monoclinic In₂MnZr₂S₆ [C2/m] by PBEsol+DMFT (remark: not the ground state) => largest lasting moment of a d shell in the paramagnet 4.718 μB, largest instantaneous moment of a d shell 4.749 μB
monoclinic Ga₃AlN₂As₂ [Pm], neutral point defect V(N) (next to 2 Al and 2 Ga), 32-atom cell, from the pure elements by DFT-PBEsol => formation energy 0.6 eV
MgZr3Ti2 [P4/mmm], (110) surface, 4.3 Å film by DFT-HSE06 => density of states within about 0.2 eV of the Fermi level 0.825 states/eV per atom
orthorhombic ordered K₀.₂Na₀.₈I [Immm], (100) facet, 9.2 Å film by DFT-PBEsol => theoretical band gap 3.3 eV
MoSi2-type Ti₂Pd, point defect Bi(Ti), 25% Bi by PBEsol+DMFT => largest lasting moment of a d shell in the paramagnet 0.353 μB, largest instantaneous moment of a d shell 1.720 μB
CrPd2Au6 [C2/m], (010) surface, 6.0 Å film by DFT-HSE06 (remark: not the ground state; doubtful) => spin polarisation near the Fermi level 5.89 %
HgZn5Se2Te4 [P3] by MACE-MPA-0+D3(BJ) (machine-learned potential) => shear modulus (Hill average) 18.64 GPa, Young's modulus (Hill average) 49.90 GPa, elastic constant C11 77.14 GPa, elastic constant C12 43.21 GPa, elastic constant C13 31.31 GPa, elastic constant C33 97.88 GPa
cubic ordered W₀.₅Mo₀.₅ [Fd-3m], (111) facet, 14.5 Å film by EAM (force field) => surface energy 3.3 J/m2
L12 MnNi₃, (311) facet, 4.2 Å film by DFT-PBEsol => mean distance to the nearest neighbour 2.338 Å, distance between the film's outermost nuclei 3.154 Å, shortest distance between two atoms 2.318 Å
orthorhombic TiSnS₃Se [Imm2], (110) facet, 10.1 Å film by DFT-r2SCAN => ionization energy 5.9 eV
Cd5ZnSTe5 [P3m1], neutral Cd vacancy (site 3 of 5), 36-atom cell by DFT-PBEsol (remark: doubtful) => net spin moment of the cell 0.409 μB, largest spin moment on one atom 0.062 μB
Au₅Ag, film with its surfaces parallel to the (10-10) planes, about 9 Å thick ({11-20} on the underlying hexagonal axes), with Ni for the outermost Au by optPBE-vdW (remark: doubtful) => net magnetic moment 0.2 μB/atom
tetragonal La₄Co₂PdAuC₂ [I4/mmm] by mBEEF => formation energy -0.5 eV/atom
orthorhombic Au₈AgIn₂ [Immm], (001) facet, 17.7 Å film by optPBE-vdW (remark: doubtful: it includes the strain energy of another functional's geometry) => surface energy 0.8 J/m2
hexagonal CaLaRh₄In₂ [P-6m2], (11-20) facet, 11.3 Å film by DFT-HSE06 (remark: doubtful: it includes the strain energy of another functional's geometry) => surface energy 1.1 J/m2
monoclinic V₂Pt₂S₃Se₅ [Cm], point defect P(S) (site 2 of 3), 1 in 6 by rVV10 (remark: doubtful: it relaxed to a cell whose proportions differ from the given one's by over 8%) => density of states within about 0.4 eV of the Fermi level 0.452 states/eV per atom, spin polarisation near the Fermi level 40.37 %, net spin moment of the cell 2.929 μB, largest spin moment on one atom 0.996 μB
rhombohedral CaGeO₃ [R-3] by DFT-r2SCAN => theoretical widest gap near the Fermi level 4.605 eV, theoretical gap between filled and empty levels 4.605 eV
Ba2SiO4 [P21/m] by DFT-HSE06 => theoretical widest gap near the Fermi level 5.989 eV, theoretical gap between filled and empty levels 5.989 eV
Sr7TaO8 [I4/mmm], far pair by OFR2 (remark: doubtful: it includes the strain energy of another functional's geometry) => interaction energy of the pair (negative for attraction) -1.494 eV
tetragonal Sr₃SiO₅ [P4/ncc], point defect Mg(Sr) (6-fold site), 1 in 12 by MACE-MPA-0 (machine-learned potential) => substitution energy 1.4 eV
AuAg15In4 [P4/mmm], Si substituting for In (site 2 of 2), 1 in 8 by r²SCAN+D3(BJ)-ATM+SOC (remark: doubtful: it includes the strain energy of another functional's geometry) => substitution energy 1.2 eV
half-Heusler ScNiBi by DFT-r2SCAN => lattice constant a 6.210 Å, density 8.672 g/cm³, mean distance to the nearest neighbour 2.689 Å, shortest distance between two atoms 2.689 Å; vs experiment: a = 6.182 Å (powder XRD)
monoclinic GdCuS₂ [P2₁/c] by HSE12s => net magnetic moment 1.8 μB/atom
beta-PbO₂, point defect Al(Pb), 1 in 8 by MS2 => theoretical gap between filled and empty levels 0.000 eV